According to rev-vdW-DF2, MoNbS$_{3}$Se (P3m1) (+0.75% strain applied along the [11-20] axis) has a cell volume per atom of 20 Å³/atom.
According to HSE06, AlNiCo$_{2}$ (P4/mmm) (-1% strain applied along the [110] axis) has a cell volume per atom of 12 Å³/atom.
At the r²SCAN level, AlAgSiS$_{4}$ (I-4) shows a cell volume per atom of 21 Å³/atom.
At the PET-OMat-S (machine-learned potential) level, IrWNbO$_{9}$ (P3m1) shows a cell volume per atom of 14 Å³/atom.
According to r²SCAN+rVV10, PtNiZn$_{2}$Y$_{2}$Ge$_{4}$ (C222) has a cell volume per atom of 17 Å³/atom.
At the PBEsol level, LiKSe (P-6m2) shows a cell volume per atom of 25 Å³/atom. As measured, LiKSe (P4/nmm) has a volume of 24.62 Å³/atom (diffraction).
According to r²SCAN, BiY$_{4}$La$_{4}$Sb$_{3}$ (I4mm) has a cell volume per atom of 32 Å³/atom.
According to LDA, ordered Cd$_{0.5}$Hg$_{0.5}$S (P3m1) (biaxial ε$_{∥}$ = -1.2%, (0001) plane) has a cell volume per atom of 24 Å³/atom.
According to r²SCAN, CSi$_{2}$ (C2/m) has a cell volume per atom of 13 Å³/atom.
At the mBEEF level, PdMgSrGe$_{2}$ (F222) shows a cell volume per atom of 21 Å³/atom.
According to r²SCAN, Zn$_{2}$Pt$_{6}$V$_{3}$Nb (I4mm) has a cell volume per atom of 14 Å³/atom.
According to SCAN, PbOsVLi (F-43m) has a cell volume per atom of 15 Å³/atom.
At the OFR2 level, Zn$_{4}$WTi (P4/mmm) shows a cell volume per atom of 14 Å³/atom.
At the r²SCAN level, Cd$_{2}$ZnMg$_{3}$Cl$_{6}$ (C2/m) (remark: doubtful: it relaxed to a cell whose proportions differ from the given one's by over 8%) shows a cell volume per atom of 27 Å³/atom.
According to PET-OMat-S (machine-learned potential), Mg2NiCu3 (R-3m) has a cell volume per atom of 14 Å³/atom.
At the rVV10 level, InGeO$_{3}$ (P-31m) shows a cell volume per atom of 15 Å³/atom.